Crystal	Symmetry	Functional	Bulk modulus [GPa]	Shear modulus [GPa]	Young's modulus [GPa]	expt.
LuKCs2F6	Fm-3m	r2SCAN	35	18	46	-
Ca2P2O7	C2/m	r2SCAN	99	47	121	-
AgBe2InTe4	I-4	r2SCAN	50	25	64	-
rock-salt NbC	-	r2SCAN	313	215	524	bulk modulus = 281 GPa (powder, synchrotron X-ray diffraction in a diamond anvil cell to 38 GPa), shear modulus = 188 GPa (B1, 300 K), Young's modulus = 580 GPa
wurtzite LiCl	-	r2SCAN	26	9	25	LiCl (Fm-3m): bulk modulus = 31.5 GPa (single crystal, 298 K, single-crystal elastic constants); LiCl (NaCl structure, Fm-3m): Young's modulus = 47.97 GPa (polycrystal, 298 K, Voigt-Reuss-Hill average of single-crystal constants, from single-crystal elastic constants); LiCl (rock salt, Fm-3m): shear modulus = 19.23 GPa (295 K, Hill average of single-crystal constants, ultrasonic pulse)
ZnCdTe2	R3m	r2SCAN+rVV10	46	18	48	-
CsCaTaO4	R-3	r2SCAN	44	17	44	-